Calculated properties

Zr2Mo2C3 in R-3m by HISS => computed band gap 0.00 eV
BaSrNi2Zn2Ge4 in C222, at 8 GPa by HSE06 hybrid DFT => volume 17.8 Å³/atom
MgHgCdSe3 in P3m1, on the lattice of MgHgCdS3 by GLLB-SC => hole mass (harmonic mean over directions) 0.320 m_e
Cd3STe2 in Imm2, -2% biaxial strain in the (001) plane by DFT (PBEsol) (remark: doubtful) => hole mass (harmonic mean over directions) 0.141 m_e
paraelectric BaAl2O4, +1.2% uniaxial strain along [0001] by HSE06 hybrid DFT => computed smallest direct gap 5.769 eV, energy relative to the unstrained cell 1.260 meV/atom, uniaxial stress, positive in tension 2.369 GPa [experimental value: BaAl2O4 (P63): optical gap 6.5 eV (roughly, at 10 K, by ultraviolet excitation spectroscopy, on a powder)]
PdS2Br6 in P-1, on the lattice of PdSe2Br6 by HSEsol => electron effective mass 1.60 m_e
Zr2HgGa in P4/mmm by PET-OMat-S (machine-learned potential) => bulk modulus 101 GPa
Na2Ba2UO2S4 in P-1, +3.6% uniaxial strain along [001] by r2SCAN+D3(BJ) => volume 23.2 Å³/atom [experimental value: unstrained Na2Ba2UO2S4 (P-1): volume 22.92 Å³/atom (100 K, diffraction)]